Computed values

formula	symmetry	theory	remark	theoretical band gap [eV]	experiment
monoclinic Li3 Ni7 P4	C2/m	r2SCAN	-	0.0	-
rhombohedral Sb1 Si1 Te3	R-3	rev-vdW-DF2	-	0.3	band gap 0.6 eV (powder, optical absorption edge)
triclinic As2 Li1 Na1 S4	P1	r2SCAN+rVV10	-	1.5	-
trigonal Cd1 N2 Zr1	P3m1	G0W0 with spin-orbit coupling	-	2.2	-
Sm2SiO4Se	Pbcm	r2SCAN	4f levels left out	3.1	-
SrLa5Bi6	C2/m	r2SCAN+rVV10	-	0.0	-
monoclinic Al4 O8 Si1	C2/m	HSE06	-	6.7	Al4 O8 Si1 (mullite, Pbam): band gap 7.7 eV (single crystal, electron energy loss)
monoclinic Lu1 O6 Sb1 Sn1	P21/c	HSE06	-	3.3	-